Computed values

| Formula | Space group | Case | Method | Result | measured |
|---|---|---|---|---|---|
| MoSSe | P-3m1, No. 164 | point defect N_Se, with 25% nitrogen and -3% equibiaxial strain parallel to (0001) in the ordered crystal's frame | PBE+D3(BJ) | lattice constant a 3.115 Å; lattice constant c 12.08 Å; mean distance from the doped site to its 3 nearest neighbours 2.039 Å; change in volume per atom -3.853 % | - |
| strontium hafnium oxide (SrHfO3) | Imma, No. 74 | - | DFT-r2SCAN | lattice constant a 5.775 Å; lattice constant b 8.120 Å; lattice constant c 5.796 Å | - |
| HgZn2SeTe2 | P3m1, No. 156 | - | DFT-PBEsol | lattice constant a 4.285 Å; lattice constant c 10.60 Å; density 6.554 g/cm³; mean distance to the nearest neighbour 2.598 Å; shortest distance between two atoms 2.558 Å | - |
| NbMoTe4 | P-6m2 | - | rVV10 | lattice constant a 3.691 Å; lattice constant c 13.80 Å | - |
| hexagonal WO3 | P6/mmm | - | DFT-PBEsol | lattice constant a 7.389 Å; lattice constant c 3.800 Å; density 6.428 g/cm³; mean distance to the nearest neighbour 1.901 Å; mean distance from W to its 6 nearest neighbours 1.901 Å | a = 7.298, c = 3.899 Å (diffraction); WO3 (P21/c): density 7.16 g/cm³ (crystalline, approximate) |
| Co5Ni | P2/m | - | DFT-PBEsol | lattice constant a 4.252 Å; lattice constant b 2.442 Å; lattice constant c 5.995 Å; density 9.427 g/cm³; mean distance to the nearest neighbour 2.435 Å; β of the conventional cell 90.26 ° | - |
| intermetallic Ta2WMo2 | C2/m, No. 12 | - | DFT-PBEsol | lattice constant a 13.08 Å; lattice constant b 4.496 Å; lattice constant c 2.784 Å; density 15.11 g/cm³; mean distance to the nearest neighbour 2.733 Å; β of the conventional cell 98.12 ° | - |
| IrPtCu2Al8 | C222 | Si substituting for Al (next to 11 Al, 2 Cu and 2 Ir), 1 in 24 | DFT-PBE | lattice constant a 5.000 Å; lattice constant b 8.593 Å; lattice constant c 8.646 Å; mean distance from the doped site to its 15 nearest neighbours 2.964 Å; change in volume per atom -0.393 % | - |
| PtCuAl3 | P3m1 | - | DFT-PBE | lattice constant a 4.239 Å; lattice constant c 5.075 Å | - |
| Ni4GeSi3 | R3, No. 146 | point defect As_Ge, sublattice concentration 1/4 | DFT-PBEsol | lattice constant a 6.352 Å; lattice constant c 7.963 Å; mean distance from the doped site to its 7 nearest neighbours 2.485 Å; change in volume per atom 0.572 % | - |
| intermetallic TaNb | P4/nmm, No. 129 | point defect Hf_Ta (next to 4 Nb and 4 Ta), 6.25% Hf doping | DFT-PBE | lattice constant a 3.323 Å; lattice constant c 13.24 Å; mean distance from the doped site to its 8 nearest neighbours 2.924 Å; change in volume per atom 0.491 % | - |
| tantalum lead selenide (TaPbSe2) | P-6m2, No. 187 | point defect W_Ta, 25% W doping | DFT-r2SCAN | lattice constant a 3.443 Å; lattice constant c 9.434 Å; mean distance from the doped site to its 6 nearest neighbours 2.560 Å; change in volume per atom -1.095 % | - |
| strontium iron arsenide (SrFe2As2) | I4/mmm, No. 139 | - | DFT-PBEsol | lattice constant a 3.929 Å; lattice constant c 11.27 Å; density 6.669 g/cm³; mean distance to the nearest neighbour 2.476 Å; shortest distance between two atoms 2.287 Å | a = 3.929, c = 12.317 Å (ThCr2Si2 type, single crystal, 250 K, single-crystal x-ray diffraction), density 6.098 g/cm³ (ThCr2Si2 type, single crystal, 250 K, single-crystal x-ray diffraction) |
| hafnium titanium nitride (HfTi4N5) | Immm, No. 71 | - | DFT-PBE | lattice constant a 3.056 Å; lattice constant b 4.327 Å; lattice constant c 15.29 Å; density 7.228 g/cm³; mean distance to the nearest neighbour 2.134 Å; shortest distance between two atoms 2.118 Å | - |
| 6R-TaS2 | - | - | r2SCAN+rVV10 | lattice constant a 3.344 Å; lattice constant c 35.88 Å | a = 3.335, c = 35.85 Å (hR6, hexagonal cell) |
| sodium tantalum niobium oxide (Na2TaNbO6) | R3, No. 146 | point defect Cd_Na (site 2 of 2), sublattice concentration 1/6 | DFT-PBE | lattice constant a 5.548 Å; lattice constant c 13.77 Å; mean distance from the doped site to its 6 nearest neighbours 2.513 Å; change in volume per atom -0.249 % | - |
| intermetallic LuScPt2Bi2 | R3m, No. 160 | - | DFT-r2SCAN | lattice constant a 4.635 Å; lattice constant c 22.72 Å | - |
| Sb4S3Se3 | P21/m | - | r2SCAN+D3(BJ) | lattice constant a 11.35 Å; lattice constant b 3.910 Å; lattice constant c 11.75 Å; β of the conventional cell 90.76 ° | - |
| intermetallic NbRu2Al | Fm-3m, No. 225 | point defect Pb_Al, sublattice concentration 1/8 | DFT-r2SCAN | lattice constant a 6.189 Å; mean distance from the doped site to its 8 nearest neighbours 2.750 Å; change in volume per atom 1.654 % | - |
| europium sulfide (EuS) | Fm-3m, No. 225 | - | DFT-PBEsol | lattice constant a 5.713 Å; density 6.554 g/cm³; mean distance to the nearest neighbour 2.857 Å; shortest distance between two atoms 2.857 Å | a = 5.968 Å (rocksalt, 298.15 K), density 5.7 g/cm³ (cubic) |
| HfSiO4 | Cmmm, No. 65 | - | DFT-PBEsol | lattice constant a 6.330 Å; lattice constant b 6.502 Å; lattice constant c 2.945 Å; density 7.414 g/cm³; mean distance to the nearest neighbour 1.848 Å; mean distance from Hf to its 6 nearest neighbours 2.049 Å | HfSiO4 (hafnon, zircon type, I41/amd): density 6.976 g/cm³ (from X-ray cell) |
| B3AlN4 | P3m1, No. 156 | - | DFT-PBEsol | lattice constant a 2.689 Å; lattice constant c 8.932 Å; density 3.426 g/cm³; mean distance to the nearest neighbour 1.584 Å; shortest distance between two atoms 1.523 Å | - |
| intermetallic Al2Cu | P-3m1, No. 164 | - | DFT-PBEsol | lattice constant a 2.854 Å; lattice constant c 6.148 Å | - |
| GeSiO4 | C2221 | - | DFT-PBEsol | lattice constant a 7.075 Å; lattice constant b 7.080 Å; lattice constant c 7.014 Å; density 3.114 g/cm³; mean distance to the nearest neighbour 1.649 Å; mean distance from Ge to its 4 nearest neighbours 1.742 Å | - |